Calculated properties

Sb$_{2}$S$_{2}$Te (space group No. 139) was studied in PBEsol, where its formation energy equals -0.1 eV per atom.

Within r2SCAN, ordered MnS$_{0.5}$Se$_{0.5}$ (space group No. 166) (collinear AFM, moments changing sign from one (10$\bar{1}$0) plane to the next) is found to have a net magnetic moment of 0.0 μB per atom.

Within PBE, LuCo$_{3}$Ag$_{2}$ intermetallic (space group No. 191) is found to have a density of states within about 0.2 eV of the Fermi level of 0.829 states/eV per atom, a spin polarisation near the Fermi level of -52.88 % and a largest spin moment on one atom of 1.542 μB.

cubic SrTiO3 (space group Pm-3m) was studied in PW91, where its theoretical smallest direct gap equals 2.121 eV. When it is measured, the smallest direct gap is 3.75 eV (perovskite, ellipsometry).